Simulation summary

According to MACE-MPA-0 (machine-learned potential), Co8N (Fm-3m) has a GH of 98.72 GPa, an isotropic Young's modulus in the Voigt–Reuss–Hill (VRH) scheme of 251.4 GPa, a stiffness matrix element C11 of 285.2 GPa, a stiffness matrix element C12 of 135.0 GPa, a stiffness matrix element C44 of 118.6 GPa and a Poisson's ratio νH in the Hill approximation of 0.274.
According to EAM (force field), W6Mo (Fmmm) has a GH of 153.7 GPa, an isotropic Young's modulus in the Voigt–Reuss–Hill (VRH) scheme of 394.8 GPa and a Poisson's ratio νH in the Hill approximation of 0.284.
At the MACE-MPA-0 (machine-learned potential) level, manganese platinum germanide (MnPtGe) (P6̄m2) shows a GH of 37.70 GPa, an isotropic Young's modulus in the Voigt–Reuss–Hill (VRH) scheme of 103.4 GPa, a stiffness matrix element C11 of 229.7 GPa, a stiffness matrix element C12 of 174.2 GPa, a stiffness matrix element C13 of 71.41 GPa and a stiffness matrix element C33 of 169.5 GPa.
At the MACE-MPA-0 (machine-learned potential) level, the Ni-Co compound Ni₃Co (P6₃/mmc) shows a GH of 96.74 GPa, an isotropic Young's modulus in the Voigt–Reuss–Hill (VRH) scheme of 252.2 GPa, a stiffness matrix element C11 of 361.9 GPa, a stiffness matrix element C12 of 162.3 GPa, a stiffness matrix element C13 of 122.6 GPa and a stiffness matrix element C33 of 386.7 GPa.
According to PET-OMat-S (machine-learned potential), the Mg-Zn-Al-Ga compound Mg₁₂Zn₂AlGa (P4/mmm) has a GH of 17.40 GPa, an isotropic Young's modulus in the Voigt–Reuss–Hill (VRH) scheme of 45.49 GPa, a frequency of the highest optical mode at Γ in the computed cell of 292.7 cm⁻¹, a ΔH_mix relative to Mg₆ZnAl (Cmmm) and Mg₆ZnGa (Cmmm) of 0.526 meV/atom, a Poisson's ratio νH in the Hill approximation of 0.307 and a longitudinal sound speed in the polycrystalline material of 4.877 km s⁻¹.
According to MACE-MPA-0+D3(BJ) (machine-learned potential), YSbO₃ (R3m) has a GH of 28.07 GPa, an isotropic Young's modulus in the Voigt–Reuss–Hill (VRH) scheme of 74.67 GPa, a frequency of the highest optical mode at Γ in the computed cell of 689.8 cm⁻¹, a Poisson's ratio νH in the Hill approximation of 0.330, a longitudinal sound speed in the polycrystalline material of 4.798 km s⁻¹ and a speed of sound (shear waves, polycrystal) of 2.415 km s⁻¹.
According to rVV10, lead cadmium iodide (PbCdI₄) (C2/m) has a GH of 7.82 GPa, an isotropic Young's modulus in the Voigt–Reuss–Hill (VRH) scheme of 20.52 GPa and a Poisson's ratio νH in the Hill approximation of 0.311.
According to DFT (PBEsol), Ga₄BAs₃Sb₂ (R3m) has a GH of 40.74 GPa, an isotropic Young's modulus in the Voigt–Reuss–Hill (VRH) scheme of 102.0 GPa, a stiffness matrix element C11 of 124.0 GPa, a stiffness matrix element C12 of 43.05 GPa, a stiffness matrix element C13 of 34.95 GPa and a stiffness matrix element C33 of 143.7 GPa.
At the MACE-MPA-0 (machine-learned potential) level, the Mg-Ga-Al compound Mg₆Ga₅Al (Immm) shows a GH of 18.47 GPa, an isotropic Young's modulus in the Voigt–Reuss–Hill (VRH) scheme of 48.58 GPa, a Poisson's ratio νH in the Hill approximation of 0.315, a longitudinal sound speed in the polycrystalline material of 4.282 km s⁻¹, a speed of sound (shear waves, polycrystal) of 2.226 km s⁻¹ and a Debye characteristic temperature from elastic data of 276.2 K.
According to MACE-MPA-0 (machine-learned potential), the Ti-Rh-Cu compound TiRhCu₂ (I4/mmm) has a GH of 69.97 GPa, an isotropic Young's modulus in the Voigt–Reuss–Hill (VRH) scheme of 186.9 GPa, a stiffness matrix element C11 of 248.1 GPa, a stiffness matrix element C12 of 199.9 GPa, a stiffness matrix element C13 of 138.8 GPa and a stiffness matrix element C33 of 256.6 GPa.
In experiments on NbTiCN (alloy, Fm-3m), the Young's modulus is 460 GPa (sound velocity). At the SevenNet-0 (machine-learned potential) level, NbTiCN (I4₁md) shows a GH of 137.2 GPa, an isotropic Young's modulus in the Voigt–Reuss–Hill (VRH) scheme of 353.0 GPa, a stiffness matrix element C11 of 586.9 GPa, a stiffness matrix element C12 of 136.3 GPa, a stiffness matrix element C13 of 125.8 GPa and a stiffness matrix element C33 of 535.0 GPa.
According to MACE-MPA-0+D3(BJ) (machine-learned potential), rubidium iridium oxide (Rb₄IrO₄) (C2/m) has a GH of 15.71 GPa, an isotropic Young's modulus in the Voigt–Reuss–Hill (VRH) scheme of 40.47 GPa, a Poisson's ratio νH in the Hill approximation of 0.288, a longitudinal sound speed in the polycrystalline material of 3.201 km s⁻¹, a speed of sound (shear waves, polycrystal) of 1.747 km s⁻¹ and a Debye characteristic temperature from elastic data of 208.8 K.
According to PET-OMat-S (machine-learned potential), GaHg₂AgSeS₃ (Cm) has a GH of 17.29 GPa, an isotropic Young's modulus in the Voigt–Reuss–Hill (VRH) scheme of 46.57 GPa, a frequency of the highest optical mode at Γ in the computed cell of 304.6 cm⁻¹, a ΔH_mix relative to AgHg₂GaSe₄ (I4̄2m) and AgHg₂GaS₄ (I4̄2m) of 2.730 meV/atom, a Poisson's ratio νH in the Hill approximation of 0.347 and a longitudinal sound speed in the polycrystalline material of 3.456 km s⁻¹.
According to DFT (PBEsol), Np4SO3 (Pm-3m) has a GH of 90.99 GPa, an isotropic Young's modulus in the Voigt–Reuss–Hill (VRH) scheme of 230.0 GPa, a frequency of the highest optical mode at Γ in the computed cell of 447.9 cm⁻¹, a largest local spin magnetic moment μ_spin of 3.158 Bohr magnetons, a ΔH_mix relative to NpS (Fm3̄m) and NpO (Fm3̄m) of 167.6 meV/atom and a Poisson's ratio νH in the Hill approximation of 0.264.
At the DFT (PBEsol) level, strontium tin oxide (Sr₆Sn₂O) (P3̄m1) shows a GH of 18.47 GPa, an isotropic Young's modulus in the Voigt–Reuss–Hill (VRH) scheme of 46.37 GPa, a stiffness matrix element C11 of 68.47 GPa, a stiffness matrix element C12 of 15.38 GPa, a stiffness matrix element C13 of 11.65 GPa and a stiffness matrix element C33 of 69.58 GPa.
According to PET-OMat-S (machine-learned potential), the Nb-Co-Ag compound Nb₂Co₃Ag (Ama2) has a GH of 63.27 GPa, an isotropic Young's modulus in the Voigt–Reuss–Hill (VRH) scheme of 169.2 GPa, a Poisson's ratio νH in the Hill approximation of 0.337, a longitudinal sound speed in the polycrystalline material of 5.302 km s⁻¹, a speed of sound (shear waves, polycrystal) of 2.627 km s⁻¹ and a Debye characteristic temperature from elastic data of 362.5 K.
According to DFT (r2SCAN), Ga₃InAs₂Sb₂ (Cm) has a GH of 33.23 GPa, an isotropic Young's modulus in the Voigt–Reuss–Hill (VRH) scheme of 83.54 GPa, a Poisson's ratio νH in the Hill approximation of 0.257, a Vickers hardness (empirical model) of 5.018 GPa, a longitudinal sound speed in the polycrystalline material of 4.310 km s⁻¹ and a speed of sound (shear waves, polycrystal) of 2.465 km s⁻¹.
At the MACE-MPA-0 (machine-learned potential) level, the Mg-Hf-Ni compound MgHf₂Ni₂ (P4/mbm) shows a GH of 41.72 GPa, an isotropic Young's modulus in the Voigt–Reuss–Hill (VRH) scheme of 112.0 GPa, a stiffness matrix element C11 of 140.6 GPa, a stiffness matrix element C12 of 105.0 GPa, a stiffness matrix element C13 of 95.45 GPa and a stiffness matrix element C33 of 195.4 GPa.
According to MACE-MPA-0 (machine-learned potential), TaNa₂CsSeS₃ (Cm) has a GH of 8.62 GPa, an isotropic Young's modulus in the Voigt–Reuss–Hill (VRH) scheme of 22.42 GPa, a frequency of the highest optical mode at Γ in the computed cell of 411.3 cm⁻¹, a ΔH_mix relative to CsNa₂TaS₄ (I4̄2m) and CsNa₂TaSe₄ (I4̄2m) of -6.331 meV/atom, a Poisson's ratio νH in the Hill approximation of 0.301 and a longitudinal sound speed in the polycrystalline material of 2.941 km s⁻¹.
According to SevenNet-0 (machine-learned potential), Al₈AsP₃Sb₄ (C2) has a GH of 26.13 GPa, an isotropic Young's modulus in the Voigt–Reuss–Hill (VRH) scheme of 69.55 GPa, a frequency of the highest optical mode at Γ in the computed cell of 383.1 cm⁻¹, a ΔH_mix relative to Al₂AsSb (I4̄2d) and Al₂PSb (I4̄2d) of 2.282 meV/atom, a Poisson's ratio νH in the Hill approximation of 0.331 and a Vickers hardness (empirical model) of 3.946 GPa.
According to DFT (PBEsol), SnHg₂SiAs₄ (I4̄) has a GH of 26.87 GPa, an isotropic Young's modulus in the Voigt–Reuss–Hill (VRH) scheme of 70.19 GPa, a stiffness matrix element C11 of 85.24 GPa, a stiffness matrix element C12 of 47.78 GPa, a stiffness matrix element C13 of 49.44 GPa and a stiffness matrix element C33 of 80.02 GPa.
According to hybrid DFT (HSE06), Y₄Si₃GeO₁₄ (P2₁) has a GH of 68.63 GPa, an isotropic Young's modulus in the Voigt–Reuss–Hill (VRH) scheme of 179.1 GPa, a ΔH_mix relative to Y₂Ge₂O₇ (P43212) and Y₂Si₂O₇ (P43212) of 1.914 meV/atom, a Poisson's ratio νH in the Hill approximation of 0.305, a longitudinal sound speed in the polycrystalline material of 7.377 km s⁻¹ and a speed of sound (shear waves, polycrystal) of 3.909 km s⁻¹.
At the DFT (r2SCAN) level, the Ni-Au compound Ni₅Au (Cmmm) (remark: doubtful) shows a GH of 80.12 GPa, an isotropic Young's modulus in the Voigt–Reuss–Hill (VRH) scheme of 211.3 GPa, a Poisson's ratio νH in the Hill approximation of 0.319, a longitudinal sound speed in the polycrystalline material of 5.105 km s⁻¹, a speed of sound (shear waves, polycrystal) of 2.634 km s⁻¹ and a Debye characteristic temperature from elastic data of 386.2 K.
At the PET-OMat-S (machine-learned potential) level, Sn₄Ge₄SeSTe₆ (Pm) shows a GH of 15.83 GPa, an isotropic Young's modulus in the Voigt–Reuss–Hill (VRH) scheme of 40.23 GPa, a frequency of the highest optical mode at Γ in the computed cell of 200.2 cm⁻¹, a Poisson's ratio νH in the Hill approximation of 0.270, a longitudinal sound speed in the polycrystalline material of 2.943 km s⁻¹ and a speed of sound (shear waves, polycrystal) of 1.651 km s⁻¹.